Q: What does DFT (r2SCAN) give for the Hf₂RuSi₂(100) surface in P4/mbm (12.5 Å film)?
A: The average nearest-neighbor distance ⟨dNN⟩ is 2.545 Å, the film thickness (nucleus to nucleus) is 11.49 Å and the separation of the closest pair of atoms is 2.421 Å.

As measured, undoped YTaO4 (C2/c) has a band gap of 5.0 eV (transmittance).
Task: estimate the hybrid DFT (HSE06) result for the Lu_Y defect in M-YTaO₄ (1 in 4).
Answer: calculated largest eigenvalue gap in the neighborhood of the Fermi level 5.752 eV and calculated gap between the highest occupied and lowest unoccupied levels 5.752 eV

When undoped CaMoO4 (tetragonal scheelite, I41/a) is measured, the band gap is 3.79 eV (powder, UV-vis diffuse reflectance).
Q: What does hybrid DFT (HSE06) give for the Na_Mo defect in scheelite-type CaMoO₄ (1 in 4)?
A: The calculated largest eigenvalue gap in the neighborhood of the Fermi level is 1.956 eV, the calculated gap between the highest occupied and lowest unoccupied levels is 0.286 eV, the total spin moment ms of the cell is 5 μ_B and the maximum local spin moment is 1.192 μ_B.

Q: What does DFT (PBEsol) give for Sc₂Hf₃ZrAl₆ in Imm2?
A: The heat of formation is -0.40 eV/atom.

Task: estimate the HSE03+SOC result for TiIrPt in P63/mmc.
Answer: electronic density of states near the Fermi level (within about 0.2 eV) 0.499 states/eV per atom

Q: What does DFT (r2SCAN) give for a neutral Ru-on-Al antisite (site 1 of 2) in Ba2RuAlO6 in R-3m (40-atom cell) (remark: not the ground state; doubtful: the moment doesn't fit the electron count, so bands are partly filled on this k-mesh)?
A: The total spin moment ms of the cell is 12.75 μ_B and the maximum local spin moment is 1.700 μ_B.

Q: What does HISS give for the (100) surface of Sr2Ag2Ga in C2/c (10.0 Å film) (remark: doubtful: it includes the strain energy of another functional's geometry)?
A: The surface energy per unit area is 0.53 J m⁻².

Task: estimate the DFT (r2SCAN) result for the Y₂OS₂(001) surface in P2₁/c (13.4 Å film).
Answer: VBM depth below vacuum 6.27 eV